compound	symmetry	lab value	theory	remark	result
Co2Pd3Ni	P3m1	-	EAM (force field)	-	elastic stiffness coefficient c44 46.02 GPa; Poisson's ratio (Voigt–Reuss–Hill average) 0.358; polycrystalline longitudinal sound velocity 4.859 km s⁻¹; transverse sound velocity vt of the polycrystalline aggregate 2.286 km s⁻¹; θD from elastic constants 324.4 K
LaZnAs2	P4/nmm	-	PBEsol	-	elastic stiffness coefficient c44 29.91 GPa; Poisson's ratio (Voigt–Reuss–Hill average) 0.313; polycrystalline longitudinal sound velocity 4.047 km s⁻¹; transverse sound velocity vt of the polycrystalline aggregate 2.111 km s⁻¹; θD from elastic constants 254.2 K
Cr2Co	I4/mmm	-	PBEsol	-	elastic stiffness coefficient c44 107.0 GPa
RbSrSb	P4/nmm	-	PBEsol	-	elastic stiffness coefficient c44 4.28 GPa; Poisson's ratio (Voigt–Reuss–Hill average) 0.308; polycrystalline longitudinal sound velocity 2.640 km s⁻¹; transverse sound velocity vt of the polycrystalline aggregate 1.390 km s⁻¹; θD from elastic constants 130.8 K
AgCu9	P4/mmm	-	PET-OMAD-S (machine-learned potential)	-	elastic stiffness coefficient c44 81.20 GPa; Poisson's ratio (Voigt–Reuss–Hill average) 0.353; polycrystalline longitudinal sound velocity 4.717 km s⁻¹; transverse sound velocity vt of the polycrystalline aggregate 2.248 km s⁻¹; θD from elastic constants 329.7 K
InGaSeTe	P3m1	-	PET-MAD-S 1.6+D3(BJ) (machine-learned potential)	-	elastic stiffness coefficient c44 13.87 GPa; Poisson's ratio (Voigt–Reuss–Hill average) 0.257
Ir8Cu	I4/mmm	-	PET-OMAD-S (machine-learned potential)	-	elastic stiffness coefficient c44 228.5 GPa; Poisson's ratio (Voigt–Reuss–Hill average) 0.263; polycrystalline longitudinal sound velocity 5.354 km s⁻¹; transverse sound velocity vt of the polycrystalline aggregate 3.034 km s⁻¹; θD from elastic constants 418.4 K
CdSn4Te5	I4/m	-	PET-OMAD-S (machine-learned potential)	-	elastic stiffness coefficient c44 10.34 GPa; Poisson's ratio (Voigt–Reuss–Hill average) 0.295; polycrystalline longitudinal sound velocity 3.206 km s⁻¹; transverse sound velocity vt of the polycrystalline aggregate 1.730 km s⁻¹; θD from elastic constants 184.8 K
LaIrSb	P-62m	-	MACE-MPA-0 (machine-learned potential)	-	elastic stiffness coefficient c44 36.86 GPa; Poisson's ratio (Voigt–Reuss–Hill average) 0.341; polycrystalline longitudinal sound velocity 3.712 km s⁻¹; transverse sound velocity vt of the polycrystalline aggregate 1.825 km s⁻¹; θD from elastic constants 213.2 K
AgInSiSe4	I-4	-	PET-OMat-S+D3(BJ) (machine-learned potential)	-	elastic stiffness coefficient c44 27.19 GPa; Poisson's ratio (Voigt–Reuss–Hill average) 0.273
Rb2LiCrBr6	P-3m1	-	PBEsol	-	elastic stiffness coefficient c44 1.07 GPa; maximum spin magnetic moment on a single atom 2.858 Bohr magnetons; Poisson's ratio (Voigt–Reuss–Hill average) 0.332
CaRuRhAs2	I-4m2	-	PET-OMAD-S (machine-learned potential)	doubtful: it relaxed to a cell whose proportions differ from the given one's by over 8%	elastic stiffness coefficient c44 36.31 GPa; Poisson's ratio (Voigt–Reuss–Hill average) 0.288; polycrystalline longitudinal sound velocity 4.712 km s⁻¹; transverse sound velocity vt of the polycrystalline aggregate 2.573 km s⁻¹; θD from elastic constants 328.0 K
Au2SbTe	R-3m	-	MACE-MPA-0 (machine-learned potential)	-	elastic stiffness coefficient c44 34.55 GPa; Poisson's ratio (Voigt–Reuss–Hill average) 0.384; polycrystalline longitudinal sound velocity 2.995 km s⁻¹; transverse sound velocity vt of the polycrystalline aggregate 1.298 km s⁻¹; θD from elastic constants 150.7 K
KTlSe2	I4/mcm	-	PBEsol	-	elastic stiffness coefficient c44 7.84 GPa; Poisson's ratio (Voigt–Reuss–Hill average) 0.269; polycrystalline longitudinal sound velocity 2.520 km s⁻¹; transverse sound velocity vt of the polycrystalline aggregate 1.416 km s⁻¹; θD from elastic constants 153.7 K
RhTeBr	P3m1	-	PET-OMat-S+D3(BJ) (machine-learned potential)	-	elastic stiffness coefficient c44 13.42 GPa; Poisson's ratio (Voigt–Reuss–Hill average) 0.306
SrMgPt2Sn	I-4m2	-	PET-MAD-S 1.6 (machine-learned potential)	-	elastic stiffness coefficient c44 33.25 GPa; Poisson's ratio (Voigt–Reuss–Hill average) 0.339; polycrystalline longitudinal sound velocity 3.643 km s⁻¹; transverse sound velocity vt of the polycrystalline aggregate 1.798 km s⁻¹; θD from elastic constants 213.6 K
PtNi2Cu4	R3m	-	PET-OMat-S (machine-learned potential)	-	elastic stiffness coefficient c44 54.26 GPa; Poisson's ratio (Voigt–Reuss–Hill average) 0.322
La2ZnPtO6	R-3	-	SevenNet-0 (machine-learned potential)	-	elastic stiffness coefficient c44 49.41 GPa; Poisson's ratio (Voigt–Reuss–Hill average) 0.359; polycrystalline longitudinal sound velocity 5.014 km s⁻¹; transverse sound velocity vt of the polycrystalline aggregate 2.354 km s⁻¹; θD from elastic constants 336.4 K
Ti4HfGe3	I4/mcm	-	PET-OMat-S (machine-learned potential)	-	elastic stiffness coefficient c44 31.15 GPa; highest zone-center phonon frequency of the computed cell 296.7 1/cm; Poisson's ratio (Voigt–Reuss–Hill average) 0.301; polycrystalline longitudinal sound velocity 5.310 km s⁻¹; transverse sound velocity vt of the polycrystalline aggregate 2.835 km s⁻¹; θD from elastic constants 368.3 K
Ti7Co6	R-3m	-	MEAM (force field)	-	elastic stiffness coefficient c44 61.61 GPa; Poisson's ratio (Voigt–Reuss–Hill average) 0.283; polycrystalline longitudinal sound velocity 6.422 km s⁻¹; transverse sound velocity vt of the polycrystalline aggregate 3.531 km s⁻¹; θD from elastic constants 494.2 K
stishovite (SiO2)	P42/mnm	C44 252 GPa (stishovite (rutile structure), 298 K), Poisson's ratio 0.217 (single crystal, Hill average of measured single-crystal constants), longitudinal speed of sound 11.92 km/s (stishovite, 300 K), transverse speed of sound 7.16 km/s (stishovite, 300 K), Debye temperature 1183 K (single crystal, from elastic constants, mean sound speed from measured single-crystal elastic constants)	PBEsol	-	elastic stiffness coefficient c44 241.2 GPa; Poisson's ratio (Voigt–Reuss–Hill average) 0.210; polycrystalline longitudinal sound velocity 11.67 km s⁻¹; transverse sound velocity vt of the polycrystalline aggregate 7.074 km s⁻¹; θD from elastic constants 1170 K
MgPt2Al	I4/mmm	-	PET-OMat-S (machine-learned potential)	-	elastic stiffness coefficient c44 78.99 GPa; Poisson's ratio (Voigt–Reuss–Hill average) 0.336; polycrystalline longitudinal sound velocity 4.392 km s⁻¹; transverse sound velocity vt of the polycrystalline aggregate 2.185 km s⁻¹; θD from elastic constants 295.1 K
Ti3RhPt2	P4/mmm	-	PET-OMAD-S (machine-learned potential)	-	elastic stiffness coefficient c44 73.80 GPa; Poisson's ratio (Voigt–Reuss–Hill average) 0.347; polycrystalline longitudinal sound velocity 4.822 km s⁻¹; transverse sound velocity vt of the polycrystalline aggregate 2.331 km s⁻¹; θD from elastic constants 317.7 K
Mo3Cr	P4/mmm	-	PET-OMat-S (machine-learned potential)	-	elastic stiffness coefficient c44 83.27 GPa; Poisson's ratio (Voigt–Reuss–Hill average) 0.312; polycrystalline longitudinal sound velocity 6.263 km s⁻¹; transverse sound velocity vt of the polycrystalline aggregate 3.273 km s⁻¹; θD from elastic constants 444.1 K
CoO8Cl2	R-3	-	rVV10	-	elastic stiffness coefficient c44 19.36 GPa; maximum spin magnetic moment on a single atom 2.565 Bohr magnetons; Poisson's ratio (Voigt–Reuss–Hill average) 0.183
IrRh5Pt4	P4/mmm	-	SevenNet-l3i5 (machine-learned potential)	-	elastic stiffness coefficient c44 102.1 GPa; Poisson's ratio (Voigt–Reuss–Hill average) 0.363
BaNiAuP	P4/nmm	-	PET-OMat-S (machine-learned potential)	-	elastic stiffness coefficient c44 15.82 GPa; Poisson's ratio (Voigt–Reuss–Hill average) 0.326; polycrystalline longitudinal sound velocity 3.477 km s⁻¹; transverse sound velocity vt of the polycrystalline aggregate 1.767 km s⁻¹; θD from elastic constants 209.8 K
InGa4AlAs6	P3	-	PET-MAD-S 1.6 (machine-learned potential)	-	elastic stiffness coefficient c44 30.27 GPa; highest zone-center phonon frequency of the computed cell 350.5 1/cm; Poisson's ratio (Voigt–Reuss–Hill average) 0.254; empirical Vickers hardness estimate 5.619 GPa; polycrystalline longitudinal sound velocity 4.716 km s⁻¹; transverse sound velocity vt of the polycrystalline aggregate 2.708 km s⁻¹
W6Ag	R-3	-	PET-OMAD-S (machine-learned potential)	-	elastic stiffness coefficient c44 87.16 GPa; Poisson's ratio (Voigt–Reuss–Hill average) 0.344; polycrystalline longitudinal sound velocity 4.711 km s⁻¹; transverse sound velocity vt of the polycrystalline aggregate 2.297 km s⁻¹; θD from elastic constants 306.4 K
Fe3Co7	P-6m2	-	PET-OMat-S (machine-learned potential)	-	elastic stiffness coefficient c44 67.36 GPa; Poisson's ratio (Voigt–Reuss–Hill average) 0.185
chalcopyrite BeSiAs2	-	-	HSE06	-	elastic stiffness coefficient c44 78.16 GPa; Poisson's ratio (Voigt–Reuss–Hill average) 0.198; polycrystalline longitudinal sound velocity 6.444 km s⁻¹; transverse sound velocity vt of the polycrystalline aggregate 3.957 km s⁻¹; θD from elastic constants 488.5 K
Nb8RuIr3Co12	R-3m	-	SevenNet-l3i5 (machine-learned potential)	-	elastic stiffness coefficient c44 58.16 GPa; highest zone-center phonon frequency of the computed cell 318.6 1/cm; Poisson's ratio (Voigt–Reuss–Hill average) 0.377; polycrystalline longitudinal sound velocity 5.572 km s⁻¹; transverse sound velocity vt of the polycrystalline aggregate 2.473 km s⁻¹; θD from elastic constants 347.7 K